First-principles data

Ge-III by GGA-PBE => shear modulus (Hill average) 42.46 GPa, Young's modulus (Hill average) 100.2 GPa, Poisson's ratio (Hill average) 0.179, Vickers hardness (empirical estimate) 6.412 GPa, longitudinal speed of sound in a polycrystal 4.414 km/s; vs experiment: Ge (Fd-3m): shear modulus = 54.6 GPa, Young's modulus = 131.6 GPa (isotropic aggregate from single-crystal data), Poisson's ratio = 0.207 (isotropic average of measured elastic constants), Knoop hardness = 7.65 GPa, longitudinal speed of sound = 5400 m/s
cubic CaMgGe [F-43m], (111) plane strained biaxially by -3% by HSE06@PBE => theoretical band gap 1.0 eV
PbO, ultrathin sheet by r²SCAN => electron affinity 2.2 eV
orthorhombic WMo [Cmmm], (001) plane strained biaxially by -1.5% by PET-OMat-S (machine-learned potential) => energy relative to the unstrained cell 10.83 meV/atom, mean in-plane stress, positive in tension -7.484 GPa
antifluorite Ca2Si by GW (G0W0 from PBEsol) => theoretical smallest direct gap 1.174 eV; vs experiment: Ca2Si (Pnma): band gap = 0.9 eV (298 K)
rhombohedral Pb6SnS7 [R-3], -3% strain along the [11-20] axis, no transverse cell relaxation by HSE => theoretical smallest direct gap 0.381 eV
tetragonal In [I4/mmm], (001) plane strained biaxially by +3.6%, remaining dimensions unchanged by GGA-PBE => density of states within about 0.2 eV of the Fermi level 0.503 states/eV per atom, mean Fermi velocity 13.26 10⁵ m/s, mean in-plane stress, positive in tension 2.268 GPa
orthorhombic AgAuTe [Fddd] by PET-OMAD-S (machine-learned potential) => energy of formation 0.1 eV/atom
rhombohedral SrCdF4 [R-3m] by GGA-PBEsol (remark: doubtful) => lattice constant c 19.22 Å
Cu3Ag3Sn2 [P4mm] by r²SCAN => energy of formation 0.1 eV/atom
orthorhombic Na5LiS6 [Amm2], (010) plane strained biaxially by +2.4%, remaining dimensions unchanged by WC => theoretical band gap 0.5 eV
GaAlAs2 [P3m1] by PBE+D3(BJ) => volume 23 Å³/atom
layered perovskite Sr2TiO4, (100) plane strained biaxially by -1.5% by rigid-ion Morse (force field) => volume 14 Å³/atom; vs experiment: unstrained Sr2TiO4 (I4/mmm): volume = 13.58 Å³/atom (diffraction)
RuCu2Co3 [P3m1] by GGA-PBE => density of states within about 0.2 eV of the Fermi level 0.914 states/eV per atom, spin polarisation near the Fermi level -27.74 %, largest spin moment on one atom 1.671 μB
orthorhombic Cd2HgCl6 [Immm] by GGA-PBEsol => energy of formation -1.1 eV/atom
ScGe2BiO6 [Amm2] by r²SCAN => density 5.707 g/cm³, mean distance to the nearest neighbour 1.984 Å, lattice constant a 8.235 Å, lattice constant b 5.980 Å, lattice constant c 5.852 Å, mean distance from the Ge site to its 3 nearest neighbours 1.999 Å
CdZn3S2Se2 [Cmm2] by HSE => theoretical band gap 2.3 eV
L10 NiCu [P4/mmm], (001) plane strained biaxially by -1.6% by LDA (remark: without LO-TO splitting) => top optical phonon 300 cm-1
monoclinic PtNi3 [C2/m], uniaxially strained by +1% along [001] by MEAM (force field) => volume 12 Å³/atom
GeSiO4 [P21] by GGA-PBEsol (remark: doubtful) => hole mass (harmonic mean over directions) 2.696 m_e
tetragonal LaPd2Ge2 [I4/mmm], at 6 GPa by GGA-PBE => density of states within about 0.2 eV of the Fermi level 0.545 states/eV per atom
trigonal Zr2Si4C3Ge3 [P3m1] by GGA-PBEsol => density 4.356 g/cm³, mean distance to the nearest neighbour 2.138 Å, lattice constant a 3.730 Å, lattice constant c 17.36 Å, mean distance from the Zr site to its first shell of neighbours 2.159 Å
cubic MgO2 [Pa-3], (110) plane strained biaxially by +1%, remaining dimensions unchanged by PET-MAD-S 1.6 (machine-learned potential) => energy relative to the unstrained cell 1.842 meV/atom, mean in-plane stress, positive in tension 3.076 GPa
orthorhombic Cu2CdSnTe2S2 [Fmm2], (001) plane strained biaxially by +1% by SevenNet-l3i5 (machine-learned potential) => volume 26 Å³/atom
HfO2 [Pca21] by PBE0@PBE => theoretical smallest direct gap 7.255 eV; vs experiment: HfO2 (monoclinic, P21/c): smallest direct gap = 5.61 eV (powder, 300 K, diffuse reflectance)
tetragonal PdNiZn2 [P4/mmm] by GGA-PBE => elastic constant C44 84.31 GPa
ZnSiO3 [Ibam], +1% biaxial strain in the (100) plane by GGA-PBEsol => longest distance from Si to its first shell of neighbours 1.639 Å, strain normal to the (100) plane -1.678 %
orthorhombic Al5P4As [Imm2] by r²SCAN => volume 21 Å³/atom
cubic Mg2ZrSnO6 [Fm-3m] by r²SCAN => volume 13 Å³/atom
trigonal TiHf2CN2 [P-3m1] by GGA-PBEsol => density of states within about 0.2 eV of the Fermi level 0.331 states/eV per atom, Drude plasma energy (mean over directions) 5.829 eV, Drude plasma energy (in the basal plane) 5.960 eV, Drude plasma energy (along c) 5.558 eV, resistivity times mean free path, ρλ (mean over directions) 9.690 10⁻¹⁶ Ω m², resistivity times mean free path, ρλ (in the basal plane) 8.950 10⁻¹⁶ Ω m²
trigonal Mo2S2SeTe [P3m1] by PBE0 => theoretical band gap 1.5 eV
cubic PtSi [Pm-3m] by GGA-PBEsol => volume 14 Å³/atom; vs experiment: PtSi (Pnma): volume = 14.79 Å³/atom (diffraction)